Simulation summary

Within DFT (r2SCAN), tetragonal Y2Rh4SnGe3 (P-4m2) is found to have a mean atomic volume of 18.2 A^3/atom.

monoclinic Ba3Al10TiO20 (C2/m) was studied in DFT (r2SCAN), where its mean atomic volume equals 12.4 A^3/atom.

Within DFT (r2SCAN), monoclinic Au6GaGe2 (C2/m) is found to have a mean atomic volume of 19.7 A^3/atom.

Within DFT (r2SCAN), Rb2AuH3 (C2/c) is found to have a mean atomic volume of 22.9 A^3/atom.

Zn3FeCr8Se16 (R3m) was studied in DFT (r2SCAN), where its mean atomic volume equals 20.9 A^3/atom.

Within r2SCAN+rVV10, monoclinic C8H8CuN4NaO2Se4 (P21/c) is found to have a mean atomic volume of 12.8 A^3/atom.

Within r2SCAN+rVV10, La6Sn2NF (Fm-3m) is found to have a mean atomic volume of 26.2 A^3/atom.

Within DFT (r2SCAN), Sr2Pt4InGe3 (P-4m2) is found to have a mean atomic volume of 20.5 A^3/atom.

Within DFT (r2SCAN), trigonal K3LiHg2F9 (P-3m1) is found to have a mean atomic volume of 15.6 A^3/atom.

Within DFT (r2SCAN), monoclinic NaMn5Se8 (Cm) is found to have a mean atomic volume of 21.9 A^3/atom.

Within DFT (r2SCAN), monoclinic RhIrGe4 (C2/c) is found to have a mean atomic volume of 17.1 A^3/atom.

orthorhombic Ag3TeS4 (Pmn21) was studied in r2SCAN+rVV10, where its mean atomic volume equals 23.4 A^3/atom.

Sc3CrC4 (Immm) was studied in DFT (r2SCAN), where its mean atomic volume equals 11.5 A^3/atom.

orthorhombic Ir5Pt (Cmmm) was studied in DFT (r2SCAN), where its mean atomic volume equals 14.4 A^3/atom.

CaMgOS (Pca21) was studied in DFT (r2SCAN), where its mean atomic volume equals 18.0 A^3/atom.

Within r2SCAN+rVV10, monoclinic RbNa5I6 (C2/m) is found to have a mean atomic volume of 35.4 A^3/atom.

NbFeCoAl (F-43m) was studied in DFT (r2SCAN), where its mean atomic volume equals 13.2 A^3/atom.

Within DFT (r2SCAN), Ca2MgPt2Ge3 (Cm) is found to have a mean atomic volume of 19.4 A^3/atom.

Within r2SCAN+U, RaCuCmO2(BO3) (P4bm) is found to have a mean atomic volume of 13.1 A^3/atom.

CsAgCoCl4 (P21/m) was studied in r2SCAN+U+rVV10, where its mean atomic volume equals 27.1 A^3/atom.

orthorhombic LiRhZrO4 (Imma) was studied in DFT (r2SCAN), where its mean atomic volume equals 11.7 A^3/atom.

triclinic Sr10CoFe4Mo5O30 (P1) was studied in r2SCAN+U, where its mean atomic volume equals 12.5 A^3/atom.

ZnIn2Ga2 (P4/mbm) was studied in DFT (r2SCAN), where its mean atomic volume equals 21.4 A^3/atom.

Within DFT (r2SCAN), hexagonal Tb5Tl3 (P63/mcm) is found to have a mean atomic volume of 29.3 A^3/atom. In the lab, it shows a volume of 28.78 Å³/atom (diffraction).